DFT results

Measurements on SnBaS2 (monoclinic, P21/c) find a = 6.092, b = 12.162, c = 6.246 Å (P21/c setting, powder XRD, on the paper's own axes). Measurements on unstrained SnBaS2 (monoclinic, P21/c) find a density of 4.6298 g/cm³ (X-ray density). When SnBaS2 (P2_1/c) (+3% biaxial strain in the (010) plane) is calculated with DFT-LDA, the lattice constant a is 6.174 Å, the unit-cell parameter b is 11.65 Å, the unit-cell edge length c is 6.329 Å, the crystallographic density Dx is 4.713 g/cm^3, the average nearest-neighbor distance ⟨dNN⟩ is 2.666 Å and the min. S–1NN distance is 2.523 Å.
When ZnAl2ZrN4 (Pm) (at 9 GPa) is calculated with GGA-PBEsol, the lattice constant a is 5.226 Å, the unit-cell parameter b is 3.232 Å, the unit-cell edge length c is 5.394 Å, the crystallographic density Dx is 4.859 g/cm^3, the average nearest-neighbor distance ⟨dNN⟩ is 1.896 Å and the min. Zn–1NN distance is 1.974 Å.
When Cr2Y2BaO7 (C2/m) is calculated with PBE+U, the lattice constant a is 5.631 Å, the unit-cell parameter b is 19.52 Å, the unit-cell edge length c is 5.576 Å and the β (conventional cell) is 90.20 deg.
We ran GGA-PBEsol on a sheet of TaS2 and found that its lattice constant a is 3.297 Å, its average nearest-neighbor distance ⟨dNN⟩ is 2.460 Å, its thickness between the outermost atoms is 3.117 Å, its min. S–1NN distance is 2.460 Å and its largest S–ligand distance in the first coordination shell is 2.460 Å.
We ran rev-vdW-DF2 on Hf2TaSe6 (P-3m1) and found that its lattice constant a is 3.649 Å, its unit-cell edge length c is 18.53 Å, its crystallographic density Dx is 7.862 g/cm^3, its average nearest-neighbor distance ⟨dNN⟩ is 2.650 Å, its min. Ta–1NN distance is 2.638 Å and its largest Ta–ligand distance in the first coordination shell is 2.638 Å.
When GeSiO4 (Cmmm) (-1% uniaxial strain along [100]) is calculated with GGA-PBEsol, the lattice constant a is 6.002 Å, the unit-cell parameter b is 6.124 Å, the unit-cell edge length c is 2.795 Å, the crystallographic density Dx is 5.325 g/cm^3, the average nearest-neighbor distance ⟨dNN⟩ is 1.801 Å and the min. Si–1NN distance is 1.780 Å.
When In6P5As (P3m1) is calculated with GGA-PBEsol, the lattice constant a is 4.182 Å, the unit-cell edge length c is 20.48 Å, the crystallographic density Dx is 4.919 g/cm^3 and the average nearest-neighbor distance ⟨dNN⟩ is 2.551 Å.
When MoWN2 (Pnnm) is calculated with GGA-PBE, the lattice constant a is 4.950 Å, the unit-cell parameter b is 5.749 Å, the unit-cell edge length c is 2.855 Å, the crystallographic density Dx is 12.58 g/cm^3, the average nearest-neighbor distance ⟨dNN⟩ is 2.183 Å and the min. Mo–1NN distance is 2.183 Å.